We ran r2SCAN+rVV10 on ZrTiCo2Sb2 in P-4m2 and found that its ΔEf is -0.72 eV/atom.
We ran MACE-MPA-0 (machine-learned potential) on LuScTa₂O₈ in No. 3 and found that its ΔEf is -3.42 eV/atom.
We ran SevenNet-l3i5 (machine-learned potential) on CoIrCuAl in No. 119 and found that its ΔEf is -0.28 eV/atom.
When Ba₃Ga₃Si₂NbO₁₄ in No. 150 is calculated with DFT-LDA, the ΔEf is -2.99 eV/atom.
When K₂AgTiF₆ in No. 225 is calculated with SevenNet-l3i5 (machine-learned potential), the ΔEf is -2.74 eV/atom.
We ran DFT (PBEsol) on Sr₃Tc₂O₈ in No. 166 and found that its ΔEf is -2.14 eV/atom.
When GaAlAs₂ in No. 1 (chemically ordered, P1) is calculated with DFT-LDA (remark: doubtful: it includes the strain energy of another functional's geometry), the ΔEf is -0.39 eV/atom.
When Al3P2As in Cm is calculated with PET-OMat-S (machine-learned potential), the ΔEf is -0.57 eV/atom.
When Mg₂CdZn₅Se₈ in No. 160 is calculated with DFT (PBE), the ΔEf is -0.82 eV/atom.
We ran DFT (PBE) on TaNb₄C₅ in No. 166 and found that its ΔEf is -0.63 eV/atom.
When Ti2TaNi6Pt3 in Pmm2 is calculated with DFT (PBE) (remark: doubtful: it includes the strain energy of another functional's geometry), the ΔEf is -0.48 eV/atom.
We ran DFT (PBE) on NiPdGe₂Co₄O₈ in No. 12 and found that its ΔEf is -0.93 eV/atom.
When YZn2 in Fd-3m is calculated with MACE-MPA-0 (machine-learned potential), the ΔEf is -0.35 eV/atom. Measurements on YZn2 (Imma) find a formation enthalpy of -143.8 kJ/mol (powder, 298 K, zinc vapour pressure by dew point).
We ran MACE-MPA-0 (machine-learned potential) on Zn₅S₄Se in No. 160 and found that its ΔEf is -0.79 eV/atom.
When Cd₂AsCl in No. 156 is calculated with DFT (PBE), the ΔEf is -0.40 eV/atom.
When AgCuSn₂ in No. 99 is calculated with rev-vdW-DF2, the ΔEf is 0.07 eV/atom.
When an ultrathin sheet of MoPtSe₂Te₂ is calculated with DFT (r2SCAN) (remark: doubtful: a missing or small moment may come from starting with too little spin, or none), the ΔEf is -0.27 eV/atom.
When MoRu in No. 187 is calculated with DFT (PBEsol), the ΔEf is 0.07 eV/atom.
We ran DFT (PBE) on AlYO3 in P3m1 and found that its ΔEf is -3.02 eV/atom. As measured, AlYO3 (perovskite, Pnma) has a formation enthalpy of -1813.4 kJ/mol (298 K).
When HfGeSi2O8 in I-4m2 is calculated with DFT (PBE), the ΔEf is -2.42 eV/atom.
When Pt₂Co₃Si₁₀ in No. 166 is calculated with PET-OMat-S (machine-learned potential), the ΔEf is -0.44 eV/atom.
We ran vdW-DF-cx on HfZrO₄ in No. 65 (remark: doubtful: it includes the strain energy of another functional's geometry) and found that its ΔEf is -3.63 eV/atom.
When GeSi7C7Sn in P3m1 is calculated with DFT (PBE) (remark: doubtful: it includes the strain energy of another functional's geometry), the ΔEf is 0.12 eV/atom.
We ran DFT (PBEsol) on InAl2P3 in P3m1 and found that its ΔEf is -0.43 eV/atom.
We ran SevenNet-0 (machine-learned potential) on RuPdTi₂Ge₄ in No. 6 and found that its ΔEf is -0.51 eV/atom.
When LaAlTa2O8 in C2 is calculated with DFT (PBEsol) (remark: doubtful: it includes the strain energy of another functional's geometry), the ΔEf is -2.99 eV/atom.
We ran WC on δ-Al3Ni2 in P-3m1 (remark: doubtful: it includes the strain energy of another functional's geometry) and found that its ΔEf is -0.63 eV/atom. In experiments on Al3Ni2 (P-3m1), the formation enthalpy is -282.4 kJ/mol (hexagonal, 298 K).
We ran PET-OMat-S (machine-learned potential) on PtPdNi2 in R3m and found that its ΔEf is 0.01 eV/atom.
When Hf₂CoPd₃Si₄ in No. 21 is calculated with DFT (PBE), the ΔEf is -0.69 eV/atom.
We ran AM05 on ZrHf₅N₆ in No. 12 and found that its ΔEf is -2.05 eV/atom.
When SnGeSi₂S₈ in No. 143 is calculated with MACE-MPA-0 (machine-learned potential), the ΔEf is -0.28 eV/atom.
When InAl₂As₂Sb in No. 44 is calculated with DFT-LDA, the ΔEf is -0.30 eV/atom.